According to vdW-DF-cx, FeB-type PtY [No. 62] has a lattice constant a of 6.944 Å, a lattice constant b of 4.481 Å and a lattice constant c of 5.528 Å.
In experiments on V2O5 (Pmmn), the formation enthalpy is -1551 kJ/mol, or -2.296 eV/atom (orthorhombic, 298 K). According to SCAN, shcherbinaite (V₂O₅) has an energy of formation of -2.5 eV per atom.
In the lab, KI (Fm-3m) shows a band gap of 6.0 eV (rocksalt). At the HSEsol level, KI [Fm-3m] shows a calculated band gap of 4.9 eV.
When MnS2 (Pa-3) is measured, the bulk modulus is 76 GPa (hauerite, static compression). According to r2SCANh, hauerite (MnS₂) [No. 205] has a bulk modulus of 68 GPa.
As measured, GdB6 (Pm-3m) has a Young's modulus of 209 GPa (polycrystal, 96.7% dense), a C11 of 467 GPa (single crystal, 200 K, ultrasonic) and a C12 of 51 GPa (single crystal, 200 K, ultrasonic). According to optB86b-vdW, GdB₆ [No. 221] has an isotropic shear modulus of 96.3 GPa, an isotropic Young's modulus of 243 GPa, an isotropic Poisson's ratio of 0.262, an elastic constant C11 of 465 GPa, an elastic constant C12 of 23.2 GPa and an elastic constant C13 of 23.2 GPa.
Experiment gives Ru (P63/mmc) a Debye temperature of 580 K (A3). At the r2SCAN0 level, hcp Ru [P63/mmc] shows a Debye temperature of 613 K.
In experiments on CsBr (Pm-3m), the longitudinal speed of sound is 2.491 km/s (CsCl type, single crystal, 286 K, Hill average of single-crystal constants, ultrasonic pulse), the transverse speed of sound is 1.408 km/s (CsCl type, single crystal, 298 K, Hill average of single-crystal constants, ultrasonic pulse) and the Debye temperature is 145 K (single crystal). According to DFT (LDA), CsCl-type CsBr has a longitudinal speed of sound of 2.74 km/s, a transverse speed of sound of 1.57 km/s and a Debye temperature of 158 K.
According to DFT-PBEsol, SrTa2O6 [Pnma] has an energy of formation of -3.1 eV per atom.
Measurements on V3Ge (Pm-3n) find a formation enthalpy of -141.2 kJ/mol (cubic, 298 K). At the AM05 level, Cr3Si-type V₃Ge shows an energy of formation of -0.4 eV per atom.
Experimentally, In2SrO4 (Pnma) has a band gap of 3.67 eV (orthorhombic, powder, diffuse reflectance). At the DFT-r2SCAN level, calcium ferrite-type In₂SrO₄ shows a calculated band gap of 2.6 eV.
At the DFT-HSE06 level, La3Ni [Pnma] shows a volume of 31 Å³ per atom.
According to r2SCAN+D4, Li2GeO3 [Cmc21] has a highest phonon at Γ with LO-TO splitting of 908 cm⁻¹.